Simulation summary

formula & space group & theory & volume [A^3/atom] & experiment \\
\hline
KNaO6Ta2 & I4/mmm & DFT (r2SCAN) & 12.5 & - \\
K2NaVF6 & Fm-3m & DFT (r2SCAN) & 14.2 & - \\
SbScTe & P4/nmm & DFT (r2SCAN) & 25.6 & - \\
HfSiTe4 & Cmc2_1 & r2SCAN+rVV10 & 29.0 & - \\
Be2CF2O3 & P321 & r2SCAN+rVV10 & 9.2 & - \\
Se2TlY & P6_3/mmc & DFT (LDA) & 27.2 & - \\
BiBr3O3Sr3 & Pmm2 & HSEsol & 24.0 & - \\
AgInP2Se6 & R3 & vdW-DF-cx & 23.8 & AgInP2Se6 (P-31c): volume = 24.26 Å³/atom (diffraction) \\